Computed values

Calculations on Pb2PtI [R-3m] with r2SCAN meta-GGA yield a mean atomic volume of 29.9 Å³/atom. With r2SCAN meta-GGA, we obtain for Al2CuPN4 [I-4] a mean atomic volume of 9.9 Å³/atom. With PBE0, we obtain for KScS2O8 [C2] a mean atomic volume of 13.8 Å³/atom. Calculations on PtLuLiGe [F-43m] with DFT (PBE) yield a mean atomic volume of 16.9 Å³/atom. Calculations on BiLi2K [R-3m] with r2SCAN meta-GGA yield a mean atomic volume of 29.5 Å³/atom. With r2SCAN meta-GGA, we obtain for ScTi3O6 [R3] a mean atomic volume of 10.8 Å³/atom. With BEEF-vdW, we obtain for SnTi2B [R-3m] a mean atomic volume of 15.4 Å³/atom. Calculations on Mn2O3(OH) [Pm] with r2SCAN+U yield a mean atomic volume of 9.0 Å³/atom. With r2SCAN+rVV10, we obtain for Th2LuH6 [I4/mmm] a mean atomic volume of 12.4 Å³/atom. Calculations on GaW8Hf [P4mm] with DFT (PBE) yield a mean atomic volume of 16.5 Å³/atom. Calculations on NbReO10P2 [P-1] with r2SCAN meta-GGA yield a mean atomic volume of 12.4 Å³/atom. Calculations on BaSr3Sb2O [I4mm] with r2SCAN meta-GGA yield a mean atomic volume of 32.1 Å³/atom. With r2SCANh, we obtain for CrF2 [P21/c] a mean atomic volume of 13.0 Å³/atom. As measured, it has a volume of 12.96 Å³/atom (diffraction). Calculations on Rb7Fe2F11 [I4/mmm] with r2SCAN+U yield a mean atomic volume of 19.1 Å³/atom. With r2SCAN+U, we obtain for Sn4Mn2Li7O14 [C2] a mean atomic volume of 10.4 Å³/atom. With HSE06 hybrid DFT, we obtain for ScCdKTe3 [R3m] a mean atomic volume of 33.6 Å³/atom.